Calculated properties

Calculations on 3R-WS2 in R3m (+1.2% shear strain between [11-20] and [1-100]) with GFN1-xTB (tight binding) yield a minimum optical phonon frequency ω_min at the Γ point (imaginary modes negative) of 308.2 cm^-1.
Calculations on monoclinic O5 Pb1 Ti2 in C2 with r2SCAN yield a calculated E_gap of 2.69 eV.
Calculations on NaReCl6 in R-3 with r2SCAN (remark: without LO-TO splitting) yield an ω_max(Γ) of 371 cm^-1.
Calculations on SrMgRh2Ge2 in P-3m1 with PBEsol yield a product of resistivity and electron mean free path in the ab plane of 10.96 10⁻¹⁶ Ω m², a ρ0 × λ (∥ c) of 29.37 10⁻¹⁶ Ω m², a νH of 0.259, a polycrystalline longitudinal elastic wave velocity vl of 4.637 km s⁻¹, a polycrystalline transverse sound velocity of 2.646 km s⁻¹ and a θD^el of 328.1 K.
In experiments on unstrained GaN (F-43m), the highest zone-centre phonon is 552 cm⁻¹. With GFN1-xTB (tight binding), we obtain for rock-salt GaN in Fm-3m (-2% biaxial strain in the (111) plane) (remark: without LO-TO splitting) an ω_max(Γ) of 130 cm^-1.
With PBEsol, we obtain for tetragonal Au4 Ti1 in I4/m (+1.6% biaxial strain in the (110) plane) an average volume per atom of 16.7 A^3/atom.
Calculations on tetragonal Ge1 Ir2 Ni2 Si1 in P4mm with PBEsol (remark: without LO-TO splitting) yield an ω_max(Γ) of 437 cm^-1.
With r2SCAN, we obtain for orthorhombic Al2 Ga1 Ge1 La2 in Amm2 an electronic density of states near the Fermi level (within about 0.4 eV) of 0.431 states/eV per atom.
With PBEsol, we obtain for HfTaPt10 in C2/m (-1% biaxial strain in the (001) plane) an average volume per atom of 15.3 A^3/atom.
Calculations on trigonal Ca2 Cl2 S1 in P-3m1 with LDA (remark: without LO-TO splitting) yield an ω_max(Γ) of 295 cm^-1.
With rVV10, we obtain for rhombohedral F3 Sn1 Tl1 in R-3 an orientationally averaged effective hole mass (harmonic average) of 2.798 m_0, a modulus of rigidity (Hill average) of 3.87 GPa, a Young's modulus (Voigt–Reuss–Hill average) of 11.03 GPa, an elastic stiffness c11 of 34.29 GPa and an elastic stiffness c12 of 30.37 GPa.
Calculations on tetragonal Nb2 V1 in I4/mmm (on the lattice of VMo2) with PET-OMat-S (machine-learned potential) yield a minimum optical phonon frequency ω_min at the Γ point (imaginary modes negative) of 189.8 cm^-1.
With HSE06, we obtain for SnGe5Si2 in Cmm2 (+3% biaxial strain in the (001) plane) a strain energy Es of 17.17 meV atom⁻¹ and a mean biaxial stress (tension positive) of 3.727 GPa.
With PBEsol, we obtain for monoclinic H4 La4 S2 Se1 Te1 in C2/m a formation energy of -1.54 eV/atom.
Calculations on orthorhombic In1 N4 Sc2 Y1 in Cmmm (+1% biaxial strain in the (001) plane, other dimensions held) with r2SCAN yield a strain energy Es of 3.283 meV atom⁻¹ and a mean biaxial stress (tension positive) of 4.463 GPa.
Calculations on hexagonal Ni1 Sn1 in P6_3/mmc with PBEsol+DMFT yield a calculated E_gap of 0.00 eV.
Calculations on monoclinic Cd1 O4 Sn2 Zn1 in Pm with optB88-vdW yield an average volume per atom of 16.0 A^3/atom.
Calculations on tetragonal N2 Sr1 in I4/mmm with HSE06 yield an electronic density of states near the Fermi level (within about 0.2 eV) of 0.385 states/eV per atom and a Fermi-surface average of vF of 6.487 10⁵ m/s.
With r2SCAN, we obtain for orthorhombic Nb1 Ru2 Ta2 W1 in Cmmm (at 10 GPa) an a of 4.415 angstrom, a lattice parameter b of 13.39 angstrom, a c lattice constant of 3.148 angstrom, a theoretical density of 15.01 g/cm^3, an average nearest-neighbor distance of 2.709 angstrom and a shortest center-to-vertex distance in the Ta coordination polyhedron of 2.708 angstrom.
Calculations on orthorhombic Al4 P3 Sb1 in Amm2 (-3.6% uniaxial strain along [100]) with LDA yield a calculated E_gap of 0.00 eV.
With r2SCAN, we obtain for orthorhombic Mg3 Se2 Te3 Zn2 in Imm2 (on the lattice of Cd3Zn2Se2Te3) an average nearest-neighbor distance of 2.663 angstrom and an average distance from the Mg site to its 4 nearest neighbors of 2.766 angstrom.
With HSE06, we obtain for tetragonal Ca4 Se3 Te1 in I4/mmm a calculated lowest direct band-gap energy E_dir of 2.798 eV.
With PBEsol, we obtain for In3GaSb2As6 in P3m1 a formation energy of 0.02 eV/atom.
Calculations on monoclinic Ge1 La1 O5 Sc1 in C2/c with r2SCAN yield an electron effective mass m* of 0.55 m_0.